Calculated properties

Compound; Symmetry; System; Method; Remark; Formation energy per atom [eV/atom]; expt.
Nb₂TaHfC₄; P6̄m2; m/n superlattice, m = 1, n = 1; DFT (PBE); -; -0.55; -
YMnCo; Imma; -; r2SCAN meta-GGA; doubtful: it includes the strain energy of another functional's geometry; -0.02; -
VTaCN; Pmn2₁; m/n superlattice, m = 1, n = 1; revPBE; doubtful: it includes the strain energy of another functional's geometry; -0.59; -
BaAgBi; P63/mmc; -; PET-MAD-S 1.6 (machine-learned potential); -; -0.81; -
ZrTiNb2Si4; Pmmn; 2 + 2 superlattice; DFT (PBE); -; -0.45; -
ordered In₀.₅Ga₀.₅Se₀.₅Te₀.₅; -; 2D sheet; PBE+D3(BJ); -; -0.26; -
MgSrCa₂Si₂; Pmc2₁; m/n superlattice, m = 1, n = 1; DFT-LDA; doubtful: it includes the strain energy of another functional's geometry; -0.43; -
orthorhombic PtGe; -; -; MS2; doubtful: it includes the strain energy of another functional's geometry; -0.49; formation enthalpy = -90.79 kJ/mol (direct synthesis calorimetry)
orthorhombic PdGe; -; -; r2SCAN meta-GGA; -; -0.43; -
ScInN2; P3m1; 2 + 2 superlattice; DFT (PBEsol); -; -0.89; -
Li2BiSbS4; P4/mmm; 1 + 1 superlattice; r2SCAN meta-GGA; -; -0.76; -
HgCuLi₂Sb₂; P3m1; m/n superlattice, m = 2, n = 2; PBEsol+D3(BJ); doubtful: it includes the strain energy of another functional's geometry; -0.29; -
Ni₃Co₃MoW; P6̄m2; m/n superlattice, m = 1, n = 1; revPBE; doubtful: it includes the strain energy of another functional's geometry; -0.04; -
Ga₃PAs₂; I4̄m2; -; MACE-MPA-0 (machine-learned potential); -; -0.37; -
ordered CsSn₀.₅Ge₀.₅Br₃; P4/mmm; m/n superlattice, m = 2, n = 2; DFT-LDA; doubtful: it includes the strain energy of another functional's geometry; -1.40; -
GeSiO4; P21; -; MS2; doubtful: it includes the strain energy of another functional's geometry; -2.35; -
ordered Hf₀.₂₅Zr₀.₇₅N; Cmmm; -; DFT (PBEsol); -; -1.98; -
ordered Mo₀.₅W₀.₅GeSi; Cmm2; m/n superlattice, m = 2, n = 2; PET-OMat-S (machine-learned potential); -; -0.18; -
GaInO₃; R3c; -; r2SCAN+D3(BJ); doubtful: it includes the strain energy of another functional's geometry; -1.98; -
ZnGaSb; F4̄3m; -; MACE-MPA-0 (machine-learned potential); -; 0.15; -
ordered Cd₀.₅Zn₀.₅Se₀.₅Te₀.₅; R3m; -; RPBE; doubtful: it includes the strain energy of another functional's geometry; -0.53; -
CoMnFe₂B₄; Pm; m/n superlattice, m = 1, n = 1; DFT (PBE); -; -0.39; -
NiCoFe₂; P4/mmm; -; DFT (PBEsol); doubtful: it includes the strain energy of another functional's geometry; 0.02; -
Mo2TeSSe2; R3m; 1 + 1 superlattice; PET-OMAD-S+D3(BJ) (machine-learned potential); -; -0.65; -
NbVTaCN₂; Amm2; m/n superlattice, m = 2, n = 2; PET-MAD-S 1.6 (machine-learned potential); -; -0.91; -
HfPbN₂; Ima2; -; PET-OMat-S (machine-learned potential); -; -0.75; -
Ba2Cd2BiAsF2; P4mm; 1 + 1 superlattice; DFT (PBEsol); doubtful: it includes the strain energy of another functional's geometry; -1.77; -
NiPdGe₂; Pmn2₁; -; DFT (PBE); -; -0.34; -
InAuSe₂; -; 2D sheet; r2SCAN+D3(BJ); doubtful: it includes the strain energy of another functional's geometry; -0.24; -
PtK₂S₂; Immm; -; DFT (PBE); -; -0.97; -
CdZnHf; Imma; m/n superlattice, m = 1, n = 1; DFT (PBEsol); -; -0.03; -
cubic PbCsBr₃; -; -; DFT (PBEsol); -; -1.40; -